At the r2SCAN+rVV10 level, (AsCl3)(AsF3) [#31] shows an average volume per atom of 22 Å^3/atom.

According to PBEsol+DMFT at 600 K with a fixed double counting, FeNiPt2 [#123] (double counting: fixed, kelvin: 600) has a magnetic-ion PDOS normalized to the total DOS at the poorer DMFT gap edge (0 when the gap is absent or determined by a wide band) of 0.0 %.

At the r2SCAN level, La3Cr2N6 [#139] (nonmagnetic calculation) shows a calculated bandgap of 0.0 eV.

According to r2SCAN+rVV10, Tl3MnBr5 [#63] has a maximum local magnetic moment of 4.34 Bohr magnetons, a magnetization of 0.00 T and an E(lowest non-FM order) − E(FM) of -64 meV per magnetic atom.

According to HSE06, Ba2CdSb2 [#36] has a heat of formation of -1.0 eV/atom.

At the r2SCAN+rVV10 level, CsLa2CuSe6 [#12] shows a mass density of 5.35 g/cm3, an E_compound − E_competing phases of 16 meV per atom and an atomisation energy per atom of 4.47 eV/atom.

At the r2SCAN level, rock-salt caesium bromide shows a heat of formation of -2.0 eV/atom. As measured, CsBr (Pm-3m) has a formation enthalpy of -395 kJ/mol (298 K).

At the PBE level, Rh3SnB [Pm-3m] shows a net magnetic moment μ of 0.0 μB/atom.

According to HSE06, CuBe2AlSe4 [#7] has a calculated minimum vertical gap between the valence and conduction bands of 3.23 eV, a mass density of 4.55 g/cm3 and an E_compound − E_competing phases of 21 meV per atom.

At the r2SCAN level, Ca2PO3N [#62] shows a heat of formation of -2.6 eV/atom.

According to r2SCAN+D4, tellurantimony (antimony tritelluride) has a heat of formation of -0.1 eV/atom. In the lab, Sb2Te3 (R-3m) shows a formation enthalpy of -56.5 kJ/mol (rhombohedral, 298 K).

At the r2SCAN level, Ta3Ni4IrPt2 [#12] shows a heat of formation of -0.5 eV/atom.

According to PBE, Li3Y2MnAs4 [P-3m1] has an average volume per atom of 20 Å^3/atom.

According to r2SCANh, Ruddlesden-Popper distrontium stannate [#139] has a heat of formation of -2.6 eV/atom.

At the r2SCAN level, Ca2EuSiO5 [#99] shows a net magnetic moment μ of 0.8 μB/atom.

According to DD-r2SCANH with spin-orbit coupling, Ba5Ta4O15 [P-3m1] has a calculated bandgap of 5.3 eV. As measured, Ba5Ta4O15 (P-3m1) has an optical gap of 3.97 eV (hexagonal layered perovskite, powder, 298 K, UV-vis diffuse reflectance).

At the r2SCAN level, hexagonal yttrium(III) hydroxide shows a mass density of 3.85 g/cm3, an E_compound − E_competing phases of -19 meV per atom and an atomisation energy per atom of 4.91 eV/atom. In experiments on Y(OH)3 (P63/m), the density is 3.81 g/cm³ (hexagonal).

At the r2SCAN+U+rVV10 level, Rb3Ni2MnCl9 [#123] shows a heat of formation of -1.7 eV/atom.

At the r2SCAN level, V2FeSi [Ama2] shows an average volume per atom of 12 Å^3/atom.

According to PBE, Mn4FeSb5 [#63] has a heat of formation of 0.0 eV/atom.

According to a learned potential, at 300 K with vibrations, on a structure that the potential relaxed and DFT didn't, tetragonal samarium orthovanadate [#141] has a finite-temperature volume V at 300 K (MLIP, vibrations included) of 14.00 Å^3/atom. In experiments on it, the volume is 13.89 Å³/atom (diffraction).

According to HSE06, Cs2VF6 [I4/mmm] has a calculated minimum vertical gap between the valence and conduction bands of 3.40 eV.

According to r2SCAN, lithium magnesium orthosilicate (Li2MgSiO4) [#121] has a calculated minimum vertical gap between the valence and conduction bands of 5.96 eV.

According to PBE, alpha-manganese monoarsenide [#194] has a net magnetic moment μ of 1.4 μB/atom. Measurements on it find a saturation moment per atom of 1.7 μB (NiAs type, extrapolated to 0 K, magnetization).